Calculations on orthorhombic AgAu$_{2}$CuCs$_{4}$ (space group Pmm2) with hybrid DFT (HSE06) yield a cell volume per atom of 43.4 Å^3/atom.
With hybrid DFT (HSE06), we obtain for trigonal Mg$_{2}$K$_{2}$Si$_{2}$O$_{7}$ (space group P$\bar{3}$1m) (P = 4.5 GPa) a cell volume per atom of 11.0 Å^3/atom.
Calculations on HfRhCuAl (space group F-43m) with DFT-PBEsol yield a cell volume per atom of 15.0 Å^3/atom.
With r2SCAN+rVV10, we obtain for trigonal In$_{3}$Ni$_{2}$ (space group P$\bar{3}$m1) ([11$\bar{2}$0] axis strained uniaxially by -1.6%) a cell volume per atom of 17.2 Å^3/atom. In experiments on unstrained In3Ni2 (P-3m1), the volume is 17.65 Å³/atom (diffraction).
With DFT (r2SCAN), we obtain for monoclinic Ga$_{5}$NPAs$_{3}$ (space group Cm) a cell volume per atom of 19.5 Å^3/atom.
Calculations on SrLaInSn (space group F-43m) with BEEF-vdW yield a cell volume per atom of 32.6 Å^3/atom.
With DFT-PBEsol, we obtain for orthorhombic Mo$_{2}$Nb (space group Fmmm) a cell volume per atom of 16.0 Å^3/atom.
With HSE06+D3(BJ), we obtain for monoclinic HfH$_{2}$SeS (space group C2/m) a cell volume per atom of 18.9 Å^3/atom.
Calculations on cubic LuSrBaAsO$_{6}$ (space group F$\bar{4}$3m) with mBEEF yield a cell volume per atom of 13.2 Å^3/atom.
With DFT-PBEsol, we obtain for InGa3N4 (space group Pmm2) (at 8 GPa) a cell volume per atom of 11.8 Å^3/atom.
Calculations on orthorhombic MgB$_{2}$C$_{2}$ (space group Pnnm) (P = 20 GPa) with PET-MAD-S 1.6 (machine-learned potential) yield a cell volume per atom of 8.0 Å^3/atom.
Calculations on monoclinic SnPbSTe (space group C2/m) with DFT (LDA) yield a cell volume per atom of 27.8 Å^3/atom.
With WC, we obtain for GeSe2 (space group Fdd2) a cell volume per atom of 27.7 Å^3/atom.
Calculations on double perovskite Sr2AlTaO6 (space group Fm-3m) with DFT-PBEsol yield a cell volume per atom of 11.7 Å^3/atom.
With DFT (r2SCAN), we obtain for cubic AlCu$_{2}$Sc (space group Fm$\bar{3}$m) a cell volume per atom of 14.6 Å^3/atom.
Calculations on tetragonal NiLaSiN (space group P4/nmm) with DFT (LDA) yield a cell volume per atom of 14.6 Å^3/atom.